Compound	Space group	Case	Theory	Remark	Result	measured
Ti3VO8	C2/m	+1.5% uniaxial strain along [010]	PBEsol	-	unit cell dimension a 9.096 Å; unit-cell edge length b 5.910 Å; length of lattice vector c 4.544 Å; density 4.386 g/cc; average nearest-neighbor distance 1.926 Å; minimum first-shell distance around Ti 1.937 Å	-
dicopper sulfide	P4_32_12	+0.5% uniaxial strain along [110]	r2SCAN	-	mean atomic volume 14.6 Å³/atom	unstrained Cu2S (P43212): volume = 15.02 Å³/atom (diffraction)
PtAgCuAl	Pmmm	-	PBEsol	-	distance from copper to the furthest atom in its first coordination sphere 2.809 Å	-
Pt2Si3C3Sn2	R3m	-	r2SCAN	-	D(E) averaged from about 0.2 eV below to about 0.2 eV above E_F 0.196 states/eV per atom	-
CuTi	Pm-3m	on the lattice of CuZr	PBE	doubtful	D(E) averaged from about 0.2 eV below to about 0.2 eV above E_F 0.869 states/eV per atom; degree of spin polarisation around E_F 4.95 %	-
ordered InSe0.5S0.5	-	nanosheet	r²SCAN+D3(BJ)	-	computed E_gap 2.15 eV	-
germanium(II) telluride	-	nanosheet	LDA	-	computed lowest direct bandgap 0.769 eV	-
PdNi3Ge2Si2	Pm	+1.6% biaxial strain in the (100) plane	PBEsol	-	distance from silicon to the furthest atom in its first coordination sphere 2.844 Å; strain perpendicular to the (100) plane -1.461 %	-
Mn2CoCuSb2	P-4m2	+3% biaxial strain in the (100) plane	PBEsol	-	mean atomic volume 17.3 Å³/atom	-
InCuO	Aem2	-0.5% uniaxial strain along [100]	r2SCAN	-	computed E_gap 0.00 eV	-
CaGa2P2	P6_3/mmc	-	PBE	-	mean atomic volume 21.4 Å³/atom	-
Sr2TiSnO6	Fm-3m	-	PET-OMat-S (machine-learned potential)	-	mean atomic volume 13.1 Å³/atom	-